[PW91] cubic BaF2 in Fm-3m (remark: without LO-TO splitting): highest zone-center phonon frequency = 236 cm⁻¹ [experiment: highest zone-centre phonon = 240.9 cm⁻¹ (fluorite, single crystal, 300 K, Raman spectroscopy)]